| Crystal | Space group | System | Method | Remark | Result | measured |
|---|---|---|---|---|---|---|
| Co$_{2}$Ni$_{2}$GeSi$_{3}$ | Pm | - | DFT (PBE) | - | density of states within about 0.2 eV of the Fermi level 0.392 states/eV per atom | - |
| SnSTe | - | free-standing 2D crystal, same cell size and shape as MoSTe | PW91+SOC | - | calculated band gap 0.00 eV | - |
| CrTiHfN$_{3}$ | I4mm | shear strain of +4.5% between the [110] and [001] directions | DFT (PBEsol) | - | density of states within about 0.2 eV of the Fermi level 0.356 states/eV per atom; spin polarisation near the Fermi level -7.19 %; largest spin moment on one atom 2.131 μB; energy relative to the unstrained cell 7.338 meV/atom; shear stress 5.261 GPa | - |
| SnGe$_{5}$N$_{8}$ | R-3m | - | PBE+D3(BJ) | - | mean electron mass 0.18 m_e | - |
| Hf$_{2}$Zr$_{3}$O$_{10}$ | C2/m | shear strain of +1.5% between the [001] and [010] directions | DFT (PBEsol) | - | mean electron mass 0.82 m_e | - |
| FeSi-type MnSi | - | uniaxial [110] strain of +3% | PET-OMat-S (machine-learned potential) | - | volume 11.8 Å³/atom | unstrained MnSi (P213): volume = 11.82 Å³/atom (diffraction) |
| VSnS4 | - | sheet, -2% biaxial strain in its plane | DFT (PBEsol) | - | net moment 0.09 μB/atom | - |
| VS$_{2}$ | P-3m1 | +2.4% (0001) biaxial strain | r2SCAN+rVV10 | - | volume 17.6 Å³/atom | - |
| SnPtS$_{4}$ | P2/m | under 1 GPa | DFT (r2SCAN) | - | calculated smallest direct gap 1.063 eV | - |
| CdZn2O3 | P3m1 | - | DFT (LDA) | - | volume 12.8 Å³/atom | - |
| In$_{3}$AlP$_{4}$ | Amm2 | uniaxial [010] strain of -1% | DFT (PBE) | - | longest distance from Al to its first shell of neighbours 2.456 Å; mean transverse strain 0.265 % | - |
| CoNiGeSi | Pm | uniaxial [100] strain of -2.4% | DFT (PBEsol) | - | volume 12.3 Å³/atom | - |
| Li$_{2}$TaNbS$_{6}$ | R-3 | uniaxial [0001] strain of -1.5% | DFT (PBEsol) | - | volume 18.4 Å³/atom | - |
| Mo₄SSeTe₆ | #6 | - | MACE-MPA-0+D3(BJ) (machine-learned potential) | - | bulk modulus 44 GPa | - |
| Hf$_{3}$Zr$_{3}$C$_{2}$N$_{2}$ | Pm | +1.6% (010) biaxial strain | DFT (LDA) | - | calculated band gap 0.00 eV | - |
| Ge$_{2}$N$_{2}$O | Cmc2$_{1}$ | uniaxial [001] strain of -1% | vdW-DF-C09 | - | hole mass (harmonic mean over directions) 1.583 m_e; energy relative to the unstrained cell 0.859 meV/atom; uniaxial stress, positive in tension -2.090 GPa | - |
| wurtzite MgO | P63mc | +1.5% biaxial strain in the (11-20) plane | DFT (PBE) | - | calculated band gap 3.48 eV | unstrained MgO (rock salt, Fm-3m): band gap = 7.83 eV |
| W2MoSi6 | C2/m | +0.75% biaxial strain in the (001) plane | DFT (PBEsol) | - | density of states within about 0.2 eV of the Fermi level 0.092 states/eV per atom; energy relative to the unstrained cell 2.445 meV/atom; mean in-plane stress, positive in tension 3.902 GPa | - |
| Ta$_{2}$GeC | Immm | - | DFT (r2SCAN) | - | volume 15.1 Å³/atom | - |
| PbGeO2 | Cm | at 2 GPa | HSE06@PBE | - | calculated band gap 2.15 eV | - |
| hexagonal Na3Sb | P63/mmc | - | SevenNet-l3i5 (machine-learned potential) | without LO-TO splitting | top optical phonon 181 cm-1 | - |
| ZrTaSi$_{2}$ | P2$_{1}$/m | uniaxial [001] strain of -1.6% | DFT (PBE) | - | calculated band gap 0.00 eV | - |
| RuRh | R-3m | - | optB88-vdW | - | density of states within about 0.2 eV of the Fermi level 1.101 states/eV per atom; mean Fermi velocity 5.940 10⁵ m/s | - |
| BaSrO2 | R-3m | +1.5% shear strain between [0001] and [11-20] | PET-MAD-S 1.6 (machine-learned potential) | without LO-TO splitting | top optical phonon 417 cm-1 | - |